DFT results

With r2SCAN meta-GGA, we obtain for double perovskite Ca2MgO6Te an enthalpy of formation of -2.55 eV/atom.
With r2SCAN meta-GGA, we obtain for F6LaPbTl in #174 a density of 7.57 g/cc, a decomposition energy ΔEd (compound minus competing phases) of 8 meV per atom and an atomisation energy per atom of 4.83 eV/atom.
With r²SCAN+D4, we obtain for the tetragonal bismuth oxyiodide (001) surface in #129 an IP of 6.58 eV.
With VASP (LDA), we obtain for Mg displaced from its lattice site in GaN at +0.5% strain a threshold electron energy Eth for atomic displacement of 148 keV, an E_f(FP) of 7.89 eV, an activation energy for return of 1.11 eV and a defect-pair relaxation volume V_rel of 10.9 Å³.
With r2SCAN meta-GGA, we obtain for the (001) surface of ZrGeTe in P4/nmm a specific surface energy of 0.07 J/m^2.
With r2SCAN meta-GGA, we obtain for C2InLiO6 in #148 a hydrogenic donor ionization energy ED of 397.62 meV, an effective Bohr radius of a hydrogenic donor of 2.4 angstrom and a static dielectric constant for point-charge screening of 8.3.
Calculations on the (211) face of anyuiite (AuPb2) with DFT (PBE) yield a vacuum work function of 3.90 eV.
With RPBE with the computational hydrogen electrode, we obtain for Ir3Pt on Ru(0001) an overpotential for ORR of 0.949 V.
Calculations on LaPa4 in #129 with r2SCAN meta-GGA yield a cell volume per atom of 26.7 Å³ per atom.
With r2SCAN meta-GGA, we obtain for NaBaSc(BO3)2 in R-3 a cell volume per atom of 12.5 Å³ per atom.
With HSE06 hybrid DFT, we obtain for BaNaP in #189 a calculated energy gap of 1.55 eV.
Calculations on As2K2Zr in #164 with BEEF-vdW yield a cell volume per atom of 34.5 Å³ per atom.
Calculations on GeI2Y2 in #156 with r²SCAN+rVV10 yield a net spin moment of 0.00 Bohr magnetons per atom.
With r2SCAN meta-GGA, we obtain for GaHf2Sb3 in #115 a density of 9.91 g/cc, a decomposition energy ΔEd (compound minus competing phases) of -18 meV per atom, an atomisation energy per atom of 4.38 eV/atom and a Fermi-level density of states of 0.34 per eV per atom.
With HSE06 hybrid DFT, we obtain for Ba2BiDyO6 in #225 (remark: 4f levels left out) a calculated energy gap of 3.92 eV.
Calculations on the CaNi4Y (111) surface in #216 (another termination) with r2SCAN meta-GGA yield a specific surface energy of 1.43 J/m^2.
With r²SCAN+rVV10, we obtain for the BiLiRh (001) surface in #129 a specific surface energy of 0.42 J/m^2.
With r2SCAN meta-GGA, we obtain for high-temperature monoclinic bismuth phosphate a calculated energy gap of 4.54 eV. Measurements on it find a band gap of 4.54 eV (powder, diffuse reflectance).
Calculations on half-Heusler ZrPdPb in F-43m with HSE06 hybrid DFT yield a calculated smallest direct gap of 1.40 eV.
With the study of a defect (r²SCAN, against HSE06's band edges), we obtain for interstitial H in SrS2 in I4/mcm a mid-gap defect formation energy in the most favourable chemical-potential limit of 1.10 eV.
With r²SCAN+D4, we obtain for zirconium nitride chloride (ZrNCl) in #129 a calculated energy gap of 2.08 eV. Experimentally, ZrNCl (R-3m) has a band gap of 3.0 eV.
Calculations on AlCdCl4 in #2 with HSE06+D3 yield a cell volume per atom of 26.7 Å³ per atom.
Calculations on Ga-doped Y2O3 (isolated dopant, Δμ(O) = −3 eV) with HSE06 hybrid DFT yield a lattice relaxation energy for the first electron of 1.69 eV, an optical depth of the first trapped electron of 2.17 eV, an effective correlation energy U_eff of -0.781 eV and an Eb of 0.000 eV.
With r²SCAN+rVV10, we obtain for scandium vanadate (ScVO4) in #63 a cell volume per atom of 12.8 Å³ per atom. When ScVO4 (I41/amd) is measured, the volume is 11.79 Å³/atom (296 K, diffraction).
Calculations on rock salt cesium bromide with r²SCAN+rVV10 yield an enthalpy of formation of -2.02 eV/atom. Measurements on CsBr (Pm-3m) find a formation enthalpy of -405.8 kJ/mol (298.15 K, evaluated thermochemical data).
Calculations on Ir/Si(3 ML)/GaP(110) with our DFT code (LDA) yield a ΦBn of 1.56 eV, a decimal logarithm of the density of states at the middle of the band gap of 13.25 per eV and cm² and a work of separation per unit area of 3.09 J/m^2.
Calculations on Au3O in #176 with r2SCAN meta-GGA yield a density of 15.87 g/cc, an atomisation energy per atom of 2.92 eV/atom and a Fermi-level density of states of 0.354 per eV per atom.
Calculations on the Ni2Si2Y (001) surface in #139 (spin-unpolarized) with r2SCAN meta-GGA yield a specific surface energy of 1.88 J/m^2.
Calculations on Rh3Si2Te4 in #61 with r²SCAN+rVV10 yield a net spin moment of 0.00 Bohr magnetons per atom.
With RPBE, we obtain for the CdNiTb (010) surface in #63 a hydrogen adsorption energy calculated with the RPBE functional of -0.02 eV, a ΔE_ads(CH3) at the RPBE level of 1.24 eV and a RPBE adsorption energy of H relative to that of CH3 of -1.26 eV.
Calculations on the (110) surface of PaHfTc2 in Fm-3m with r²SCAN+rVV10 yield a specific surface energy of 2.10 J/m^2.
With VASP (PBE), we obtain for phosphorus in silicon (001) under antimony at Δμ = −0.28 eV a γ_surf of 0.588 J/m^2, a chemical potential for surface clearing of -0.906 eV and a distance in Δμ to the closest phase boundary of 0.62 eV.